First-principles data

According to LDA, rhombohedral Br6Ca2InK [R3] (at the lattice parameters of KSr2InBr6) has a calculated electronic band gap of 3.59 eV.

At the r2SCAN+rVV10+SOC level, tetragonal Nb5V3 [P4/mmm] (at the lattice parameters of V3Mo5) shows a calculated electronic band gap of 0.00 eV.

At the vdW-DF3-opt2 level, TiAuAl [Immm] shows a calculated electronic band gap of 0.00 eV.

At the TASK level, hexagonal AsBrTe [P6_3mc] shows a calculated electronic band gap of 1.52 eV.

According to r2SCAN, triclinic Br3Sr [P-1] has a calculated electronic band gap of 2.10 eV.

In experiments on Ba3Lu4O9 (R3), the band gap is 5.64 eV (powder, diffuse reflectance). According to DD-r2SCANH, rhombohedral Ba3Lu4O9 [R3] has a calculated electronic band gap of 6.05 eV.

At the HSE06 level, rhombohedral GeSnSr4 [R-3m] shows a calculated electronic band gap of 0.81 eV.

At the HSE12 level, orthorhombic Al4NbRuTi2 [Pmmm] shows a calculated electronic band gap of 0.00 eV.

According to HSE06, tetragonal CrCu2S4 [I-42m] (external pressure of 4 GPa) has a calculated electronic band gap of 1.13 eV.

At the HSE06 level, CsMgRhCl6 [P312] shows a calculated electronic band gap of 3.62 eV.

At the DD-r2SCANH level, monoclinic PtS3Se3Sn2 [Cm] (+2% biaxial strain parallel to (001)) shows a calculated electronic band gap of 1.45 eV.

At the HSE06 level, CsYSe2 [R-3m] (on the lattice of CsLaSe2) shows a calculated electronic band gap of 3.00 eV.

According to DSH, tetragonal Ba3Lu2O6 [I4/mmm] has a calculated electronic band gap of 5.40 eV.

At the WC level, LaPdGe2Si [I4mm] shows a calculated electronic band gap of 0.00 eV.

According to HSE06, rhombohedral Br6LuNa3 [R3] (at the lattice parameters of Na3LuCl6) has a calculated electronic band gap of 5.87 eV.

At the HSE06 level, orthorhombic AlGe2O6Ta [Pmm2] shows a calculated electronic band gap of 2.88 eV.

According to PBEsol, tetragonal BaMg2Sb2 [I4/mmm] has a calculated electronic band gap of 0.22 eV.

According to HSE06, monoclinic Cu2GeSeTe2 [Cm] has a calculated electronic band gap of 0.00 eV.

According to r2SCAN, tetragonal Cu4Zn5 [I4/mmm] (external pressure of 8 GPa) has a calculated electronic band gap of 0.00 eV.

At the HSE06 level, tetragonal BrCl4IK2S [I4] shows a calculated electronic band gap of 2.16 eV.

At the HSE06 level, trigonal InLi2NaP2 [P-3m1] shows a calculated electronic band gap of 1.06 eV.

According to DD-r2SCANH, tetragonal AgAl2AuS4 [I-4] has a calculated electronic band gap of 2.87 eV.

According to HSE06, tetragonal SeSr2Te [P4/nmm] has a calculated electronic band gap of 2.53 eV.

At the HSE06 level, tetragonal Ag2RhTi [I4/mmm] (external pressure of 1.5 GPa) shows a calculated electronic band gap of 0.00 eV.

As measured, unstrained BN (zincblende, F-43m) has a band gap of 6.4 eV (300 K, indirect). According to DD-r2SCANH, cubic BN [F-43m] (shear strain of +1.5% between the [110] and [001] directions) has a calculated electronic band gap of 6.67 eV.

According to MS0, tetragonal CdN2Si [I-42d] has a calculated electronic band gap of 2.06 eV.

According to r2SCAN, hexagonal Ge2Ni3Ru3Si [P-62m] has a calculated electronic band gap of 0.00 eV.

According to r2SCAN0, SrCa3Ge2O8 [Pm] (on the lattice of SrCa3Sn2O8) has a calculated electronic band gap of 5.04 eV.

At the HSE06 level, monoclinic NaS [C2/m] shows a calculated electronic band gap of 2.51 eV.

At the r2SCAN+D3(BJ) level, orthorhombic KLaO6Ti2 [Imm2] (at the lattice parameters of KLaSn2O6) shows a calculated electronic band gap of 2.71 eV.

Experiment gives RbI (NaCl structure, Fm-3m) a band gap of 6.15 eV. At the r2SCAN level, CsCl-type RbI [Pm-3m] shows a calculated electronic band gap of 4.14 eV.

At the WC level, rhombohedral C2Hf2Zr [R-3m] shows a calculated electronic band gap of 0.00 eV.